crystal & symmetry & case & method & remark & result & experimental value \\
\hline
monoclinic MnFePt$_{2}$Ni$_{4}$ & C2/m & +2.25% uniaxial deformation along [001], cell otherwise fixed & DFT-PBEsol & - & magnetization M 1.22 μB/atom & - \\
CuAlCr4S8 & F-43m & +1.5% biaxial strain in the (001) plane, other dimensions held & PBE0 & - & theoretical E$_{gap}$ 2.30 eV & - \\
Ag6GaSn & Pmm2 & -1.5% biaxial strain in the (001) plane & PET-MAD-S 1.6 (machine-learned potential) & - & energy relative to the unstrained structure 2.546 meV atom⁻¹; average in-plane stress (σ$_{xx}$ + σ$_{yy}$)/2 (tensile > 0) -1.553 GPa & - \\
monoclinic ordered In$_{0.25}$Ga$_{0.75}$Se & Cm & under uniaxial strain of +1.5% in the [100] direction & HSE06@PBE & - & theoretical E$_{gap}$ 1.34 eV & - \\
monoclinic HfTi$_{2}$N$_{3}$ & C2/m & -1.5% equibiaxial strain in (001) & DFT-PBEsol & - & density of states N(E) averaged over approximately E$_{F}$ ± 0.4 eV 0.369 states/eV per atom; energy relative to the unstrained structure 8.425 meV atom⁻¹; average in-plane stress (σ$_{xx}$ + σ$_{yy}$)/2 (tensile > 0) -8.893 GPa & - \\
cubic BTO & Pm$\bar{3}$m & relaxed from Pm-3m & DFT-PBEsol & - & volumetric mass density 6.181 g/cc; nearest-neighbor distance averaged over all atoms 2.150 Å; a-axis lattice constant 3.972 Å; d$_{min}$(Ti–any atom) 1.986 Å & density 6.02 g/cm³ (cubic), a = 4.012 Å (cubic perovskite, cubic phase, stable above 393 K) \\
tetragonal ordered AlSb$_{0.5}$As$_{0.5}$ & P$\bar{4}$m2 & - & PET-MAD-S 1.6 (machine-learned potential) & - & volume 26.1 Å³/atom & - \\
LiPtF6 & R-3 & - & DFT-PBEsol & doubtful & a-axis lattice constant 5.012 Å & a = 4.975 Å (single crystal, 100 K, single-crystal X-ray diffraction) \\